HSE run on hexagonal BaGa₄O₇ in No. 176 finished: high-frequency dielectric constant = 3.38, refr. index = 1.84, Δn = 0.005, sub-bandgap reflectance = 0.087, clamped-ion polarisability = 16.2 Å³ per formula unit
HSE run on monoclinic FeAlCrO₄ in No. 15 finished: high-frequency dielectric constant = 4.09, refr. index = 2.02, Δn = 0.106, sub-bandgap reflectance = 0.114, clamped-ion polarisability = 8.57 Å³ per formula unit
HSE run on wollastonite (CaSiO₃) in No. 2 finished: high-frequency dielectric constant = 2.62, refr. index = 1.62, Δn = 0.015, sub-bandgap reflectance = 0.056, clamped-ion polarisability = 5.54 Å³ per formula unit [expt.: refractive index 1.63 (wollastonite, at 589 nm, single value), size of the birefringence 0.014 (wollastonite, at 589 nm, gamma minus alpha)]
r²SCAN run on hexagonal TlV₃O₆(SeO₃)₂ in No. 173 finished: high-frequency dielectric constant = 4.51, ε_ionic = 9.89, refr. index = 2.12, Δn = 0.308, sub-bandgap reflectance = 0.129, clamped-ion polarisability = 32.6 Å³ per formula unit
r2SCAN+U and HSE06 run on monoclinic Ba(VO)₂(PO₄)₂ in No. 14 finished: high-frequency dielectric constant = 3.09, ε_ionic = 5.67, refr. index = 1.76, Δn = 0.058, sub-bandgap reflectance = 0.076, clamped-ion polarisability = 19.2 Å³ per formula unit
HSE run on triclinic BaV₃(BO₃)₄ in No. 1 finished: high-frequency dielectric constant = 4.21, refr. index = 2.05, Δn = 0.131, sub-bandgap reflectance = 0.119, clamped-ion polarisability = 25.9 Å³ per formula unit
HSE run on monoclinic Mg₂CrTaO₆ in No. 11 finished: high-frequency dielectric constant = 4.32, refr. index = 2.08, Δn = 0.025, sub-bandgap reflectance = 0.123, clamped-ion polarisability = 12.8 Å³ per formula unit
HSE run on monoclinic Sr₂InTaO₆ in No. 12 finished: high-frequency dielectric constant = 3.92, refr. index = 1.98, Δn = 0.017, sub-bandgap reflectance = 0.108, clamped-ion polarisability = 15.8 Å³ per formula unit
r2SCAN and HSE06 run on triclinic BaAg₂CuV₂O₈ in No. 2 finished: high-frequency dielectric constant = 4.23, ε_ionic = 7.28, refr. index = 2.06, Δn = 0.050, sub-bandgap reflectance = 0.120, clamped-ion polarisability = 23.7 Å³ per formula unit
r²SCAN run on tetragonal Zn₂SnO₄ in No. 91 finished: high-frequency dielectric constant = 4.09, ε_ionic = 6.87, refr. index = 2.02, Δn = 0.001, sub-bandgap reflectance = 0.114, clamped-ion polarisability = 9.81 Å³ per formula unit [expt.: Zn2SnO4 (Fd-3m): electronic permittivity 4.06 (film, optical reflectance), refractive index 2]
HSE run on monoclinic LaS₂ finished: high-frequency dielectric constant = 7.02, refr. index = 2.65, Δn = 0.215, sub-bandgap reflectance = 0.204, clamped-ion polarisability = 11.2 Å³ per formula unit
HSE run on rock-salt TlBr in Fm-3m finished: high-frequency dielectric constant = 4.57, refr. index = 2.14, Δn = 0.000, sub-bandgap reflectance = 0.131, clamped-ion polarisability = 9.33 Å³ per formula unit [expt.: TlBr (CsCl type, Pm-3m): electronic permittivity 5.41; TlBr (Pm-3m): refractive index 2.418 (at 589 nm)]
r2SCAN and r2SCAN+rVV10 run on triclinic C₁₀H₁₆Li₄N₂O₁₀ in No. 2 finished: high-frequency dielectric constant = 2.48, ε_ionic = 1.79, refr. index = 1.57, Δn = 0.100, sub-bandgap reflectance = 0.050, clamped-ion polarisability = 27.5 Å³ per formula unit
HSE run on orthorhombic AgZnPS₄ in No. 33 finished: high-frequency dielectric constant = 5.41, refr. index = 2.33, Δn = 0.052, sub-bandgap reflectance = 0.159, clamped-ion polarisability = 20.8 Å³ per formula unit
r2SCAN+U and PBEsol+U run on Co2GeO4 in R-3m finished: high-frequency dielectric constant = 5.04, ε_ionic = 5.32, refr. index = 2.24, Δn = 0.008, sub-bandgap reflectance = 0.147, clamped-ion polarisability = 9.91 Å³ per formula unit
HSE run on orthorhombic BaCo(SeO₃)₂ in No. 62 finished: high-frequency dielectric constant = 3.34, refr. index = 1.83, Δn = 0.099, sub-bandgap reflectance = 0.086, clamped-ion polarisability = 15.8 Å³ per formula unit
HSE run on ZnCoP2O7 in P21/c finished: high-frequency dielectric constant = 2.92, refr. index = 1.71, Δn = 0.027, sub-bandgap reflectance = 0.069, clamped-ion polarisability = 11.3 Å³ per formula unit
HSE run on rhombohedral Co₅RhO₈ in No. 166 finished: high-frequency dielectric constant = 5.95, refr. index = 2.44, Δn = 0.050, sub-bandgap reflectance = 0.175, clamped-ion polarisability = 20.5 Å³ per formula unit
HSE run on ZnIn2TeS3 in P1 finished: high-frequency dielectric constant = 6.09, refr. index = 2.47, Δn = 0.038, sub-bandgap reflectance = 0.179, clamped-ion polarisability = 27.5 Å³ per formula unit
HSE run on cubic Tl₃VSe₄ in No. 217 finished: high-frequency dielectric constant = 8.28, refr. index = 2.88, Δn = 0.000, sub-bandgap reflectance = 0.234, clamped-ion polarisability = 39.0 Å³ per formula unit
r2SCAN and r2SCAN+rVV10 run on AgCuGa2Te2Se2 in C2 finished: high-frequency dielectric constant = 10.0, ε_ionic = 2.37, refr. index = 3.16, Δn = 0.051, sub-bandgap reflectance = 0.270, clamped-ion polarisability = 36.8 Å³ per formula unit
r2SCAN+U and HSE06 run on cryolite-type Na₃VF₆ finished: high-frequency dielectric constant = 1.98, ε_ionic = 4.92, refr. index = 1.41, Δn = 0.007, sub-bandgap reflectance = 0.029, clamped-ion polarisability = 7.25 Å³ per formula unit
PBEsol+U run on triclinic Ca₂Ru₇O₁₈ in No. 2 finished: high-frequency dielectric constant = 13.8, ε_ionic = 17.6, refr. index = 3.71, Δn = 0.309, sub-bandgap reflectance = 0.331, clamped-ion polarisability = 59.7 Å³ per formula unit
HSE run on Sb3O2F5 in P2/c finished: high-frequency dielectric constant = 3.12, refr. index = 1.77, Δn = 0.073, sub-bandgap reflectance = 0.077, clamped-ion polarisability = 16.1 Å³ per formula unit